First-principles data

Neutral interstitial boron (Bᵢ) in tetragonal SrNiGa₃ (I4mm) (supercell of 25 atoms) was studied in WC, where its density of states within about 0.4 eV of the Fermi energy equals 0.434 states/eV per atom. Within HSE06, a neutral carbon-on-nitrogen antisite defect (CN) (next to 6 Zr) in rhombohedral Zr₄NbCN₄ (R-3m) (supercell of 30 atoms) is found to have a density of states within about 0.4 eV of the Fermi energy of 0.254 states/eV per atom. A neutral vacancy on the hydrogen sublattice (VH) (5-fold site) in trigonal GdH₃ (P-3c1) (supercell of 24 atoms) was studied in HISS, where its density of states within about 0.4 eV of the Fermi energy equals 0.037 states/eV per atom, its total magnetic moment per cell equals 43 Bohr magnetons and its max. atomic spin moment m_s equals 6.946 Bohr magnetons. Within PBEsol, a niobium-on-hafnium substitution (NbHf) in orthorhombic HfCoSi (Pnma) (sublattice concentration 1/8) is found to have a density of states within about 0.4 eV of the Fermi energy of 0.671 states/eV per atom. A neutral yttrium self-interstitial (Yᵢ) in hexagonal YCuP (P6₃/mmc) (supercell of 24 atoms) was studied in r2SCAN, where its density of states within about 0.4 eV of the Fermi energy equals 0.316 states/eV per atom. B substituting for P in SrPdP (I41md) (1 in 10) was studied in HISS, where its density of states within about 0.4 eV of the Fermi energy equals 0.302 states/eV per atom. When FeAl (Pm-3m) is measured, the ordered moment is 0 μB (for Fe). B2 FeAl was studied in vdW-DF-C09, where its density of states within about 0.4 eV of the Fermi energy equals 1.173 states/eV per atom, its spin polarization near E_F equals -56.51 % and its max. atomic spin moment m_s equals 0.664 Bohr magnetons. A gold-on-tin substitution (AuSn) in L12 Pt₃Sn (sublattice concentration 1/8) was studied in PBEsol, where its density of states within about 0.4 eV of the Fermi energy equals 0.503 states/eV per atom.